Computed values

GGA-PBEsol gives HgRb₂Se₂ (space group I4/mmm) (keeping the K₂HgSe₂ lattice) a total (electronic + ionic) dielectric constant of 6. When PbGeTeO6 (P312) is measured, the static permittivity is 21 (trigonal layered, ordered Ge/Te octahedra, ceramic, along c, 300 K, dielectric measurement). GGA-PBEsol predicts that PbGeTeO6 (space group P312) has a total (electronic + ionic) dielectric constant of 17.